Calculated properties

Task: estimate the HSE06 hybrid DFT result for a two-dimensional (2D) nanosheet of WMo₂S₆ (under an in-plane biaxial strain of +1.2%).
Answer: calculated direct gap Eg,dir 1.853 eV

Q: What does WC give for Ni₂AsBr (P4̄m2)?
A: The E_f is 0.1 eV atom⁻¹.

Q: What does rev-vdW-DF2 give for Ge₂ScGaSe₅ (P3m1)?
A: The E_f is -0.7 eV atom⁻¹.

Task: estimate the r2SCAN meta-GGA result for NaBiO₂ (C2/c).
Answer: calculated electronic band gap 1.5 eV

Task: estimate the MACE-MPA-0 (machine-learned potential) result for CoNiGe₂ (Pmn2₁).
Answer: E_f -0.3 eV atom⁻¹

Q: What does HSE06@PBE give for CuAu-ordered Ga₂PAs (-1% (100) biaxial strain)?
A: The calculated direct gap Eg,dir is 1.657 eV.
When GaP0.5As0.5 (alloy, F-43m) is measured, the smallest direct gap is 2.04 eV (polycrystal, 1e+17 carriers per cm³, 300 K, electroreflectance).

Q: What does DFT-LDA give for In₅BN₆ (P31m)?
A: The calculated electronic band gap is 0.2 eV.

Q: What does DFT (PBEsol) give for SnSiO4 (P21/c) (+1% uniaxial strain along [100])?
A: The hole eff. mass (directional harmonic avg.) is 1.410 mₑ, the total energy per atom referenced to zero strain is 0.651 meV atom⁻¹ and the longitudinal stress in uniaxial tension (+) or compression (−) is 2.399 GPa.

Q: What does PET-OMAD-S (machine-learned potential) give for AgSn₂ (Fm3̄m)?
A: The elastic stiffness c11 is 68.93 GPa, the elastic stiffness c12 is 50.21 GPa and the elastic stiffness c44 is -5.44 GPa.

Q: What does HSE06@PBE give for Li₂TaNbO₆ (R3̄) (under 8 GPa pressure)?
A: The calculated direct gap Eg,dir is 4.960 eV.

Task: estimate the DFT (PBEsol) result for PdAl (R3̄m).
Answer: electronic DOS in a window of about ±0.2 eV centered on the Fermi energy 0.274 states/eV per atom, Fermi velocity averaged over the Fermi surface 9.675 10⁵ m/s, G_VRH 58.18 GPa, Young's modulus (Voigt–Reuss–Hill average) 155.4 GPa, elastic stiffness c11 223.1 GPa and elastic stiffness c12 114.4 GPa

Task: estimate the PBE+D3(BJ) result for 4H-cadmium iodide (P6₃mc).
Answer: lowest zone-centre optic mode frequency (negative when imaginary) 15.93 cm⁻¹, mean clamped-ion dielectric constant 5.447, static refractive index n(0) averaged over directions 2.334 and birefringence Δn (ne − no) -0.160
Experiment gives CdI2 (phase not stated) an electronic permittivity of 4.3 (along c, infrared reflectivity), a refractive index of 2.7 (at 600 nm) and a size of the birefringence of 0.3 (single crystal, at 400 nm, approximate, uniaxial negative, near absorption threshold).

Task: estimate the DFT (PBEsol) result for ZrZnP (P-62m) (+2.4% uniaxial strain along [0001]).
Answer: average volume per atom 16 A^3/atom

Task: estimate the WC result for Ti₂AlC MAX phase (P6₃/mmc).
Answer: electronic DOS in a window of about ±0.2 eV centered on the Fermi energy 0.357 states/eV per atom

Q: What does PET-OMat-S+D3(BJ) (machine-learned potential) give for HfSiC₂ (P6₃mc)?
A: The G_VRH is 45.59 GPa, the Young's modulus (Voigt–Reuss–Hill average) is 125.1 GPa, the elastic stiffness c11 is 264.3 GPa, the elastic stiffness c12 is 93.23 GPa, the elastic stiffness c13 is 126.1 GPa and the elastic stiffness c33 is 252.8 GPa.

Q: What does PW91 give for β-tin (+2% biaxial (001) strain at constant perpendicular cell length)?
A: The lowest zone-centre optic mode frequency (negative when imaginary) is 42.03 cm⁻¹.

Task: estimate the r2SCAN meta-GGA result for CsPbClI2 (Pmmm).
Answer: calculated electronic band gap 2.8 eV

Q: What does HSE06 hybrid DFT give for Cd₃Sb₂ (Pn3̄m) (remark: doubtful: the k-points may have missed a band edge, or a crossing of bands)?
A: The calculated direct gap Eg,dir is 0.330 eV.

Task: estimate the MACE-MPA-0 (machine-learned potential) result for O3-potassium chromium disulfide.
Answer: G_VRH 36.31 GPa, Young's modulus (Voigt–Reuss–Hill average) 91.50 GPa, elastic stiffness c11 124.1 GPa, elastic stiffness c12 41.88 GPa, elastic stiffness c13 33.44 GPa and elastic stiffness c33 108.2 GPa

Q: What does DFT (PBEsol) give for Al₂PAs (P3m1) (remark: without LO-TO splitting)?
A: The highest phonon wavenumber at q = 0 (without LO–TO splitting) is 412 cm⁻¹.

Q: What does r2SCAN meta-GGA give for rock salt indium nitride (Fm3̄m)?
A: The average volume per atom is 13 A^3/atom.
In experiments on InN (P63mc), the volume is 15.39 Å³/atom (diffraction).

Task: estimate the DFT-LDA result for AlBNSb (P6̄m2).
Answer: elastic stiffness c44 6.36 GPa

Q: What does EAM (force field) give for B2 CoAl (Pm-3m) (+4.5% uniaxial strain along [111], other dimensions held)?
A: The total energy per atom referenced to zero strain is 19.95 meV atom⁻¹ and the longitudinal stress in uniaxial tension (+) or compression (−) is 11.97 GPa.

Task: estimate the MACE-MPA-0 (machine-learned potential) result for In₃AsSb₂ (Imm2) (-1.5% [100] uniaxial strain) (remark: without LO-TO splitting).
Answer: highest phonon wavenumber at q = 0 (without LO–TO splitting) 198 cm⁻¹